Computed values

According to hybrid DFT (HSE06), hexagonal Al1 Ge3 Sr2 (P-6m2, #187) has a formation energy of -0.44 eV per atom. According to DFT (LDA), tetragonal Cu2 In1 Pd1 (P4/mmm, #123) has a formation energy of -0.21 eV per atom. According to SCAN+rVV10, rhombohedral C3 Ge1 Sn1 (R-3m, #166) has a formation energy of 0.94 eV per atom. At the r2SCAN+SOC level, Ir2In2B (Immm) shows a formation energy of -0.26 eV per atom. According to HSE06+D3(BJ), rhombohedral N2 Sc2 Zr1 (R-3m, #166) has a formation energy of -1.75 eV per atom. According to DFT (r2SCAN), cubic Y1 Zn2 (Fd-3m, #227) has a formation energy of -0.39 eV per atom. When Y1 Zn2 (Imma) is measured, the formation enthalpy is -143.8 kJ/mol (powder, 298 K, zinc vapour pressure by dew point). At the hybrid DFT (HSE06) level, monoclinic Ni1 Te4 V2 (C2/m, #12) shows a formation energy of -0.34 eV per atom. According to DFT (r2SCAN), Mg3HgS2Te2 (P3m1) has a formation energy of -1.03 eV per atom. According to PET-OMAD-S (machine-learned potential), W2Ti2Si3Ge (Pm) has a formation energy of -0.31 eV per atom. According to DFT (LDA), Re3Si4 (I4/mmm) (remark: doubtful: it includes the strain energy of another functional's geometry) has a formation energy of -0.33 eV per atom. According to DFT (LDA), rhombohedral Hf1 O3 Sn1 (R3m, #160) (remark: doubtful: it includes the strain energy of another functional's geometry) has a formation energy of -2.90 eV per atom. At the r2SCAN+SOC level, trigonal C2 Nb3 Sb2 Ta1 (P3m1, #156) shows a formation energy of -0.47 eV per atom. At the MS0 level, cubic Cu1 Ga1 Ir1 Pd1 (F-43m, #216) shows a formation energy of -0.32 eV per atom. According to DFT (r2SCAN), monoclinic Ag3 Bi1 Se4 (C2/m, #12) has a formation energy of -0.19 eV per atom. At the PET-OMat-S (machine-learned potential) level, tetragonal Ru1 Ta1 Zr1 (I4mm, #107) shows a formation energy of -0.36 eV per atom. According to optB88-vdW, rhombohedral Al2 B3 N1 P4 (R3m, #160) (remark: doubtful: it includes the strain energy of another functional's geometry) has a formation energy of -0.11 eV per atom. According to SevenNet-0 (machine-learned potential), tetragonal Ag3 Ca2 La1 (P4/mmm, #123) has a formation energy of -0.33 eV per atom. At the DFT (LDA) level, Pt2Br5ClI2 (Cm) (remark: doubtful: it includes the strain energy of another functional's geometry) shows a formation energy of -0.57 eV per atom. At the DFT-PBEsol level, hexagonal N6 Ta4 V1 Zr1 (P-6, #174) shows a formation energy of -1.37 eV per atom. According to DFT (r2SCAN), orthorhombic Be3 Cd1 Se1 Te3 (Amm2, #38) has a formation energy of -0.53 eV per atom. At the DFT-PBEsol level, tetragonal Al1 Ga1 Se4 Sr1 (P4/nbm, #125) shows a formation energy of -1.15 eV per atom. At the RPA@r2SCAN level, hexagonal Ru1 Si2 W1 (P-6m2, #187) shows a formation energy of -0.17 eV per atom. At the DFT-PBEsol level, rhombohedral Be2 Cd2 Hg1 Se5 (R3m, #160) shows a formation energy of -0.47 eV per atom. At the hybrid DFT (HSE06) level, cubic Mg1 Ni4 Ti1 (F-43m, #216) shows a formation energy of -0.20 eV per atom.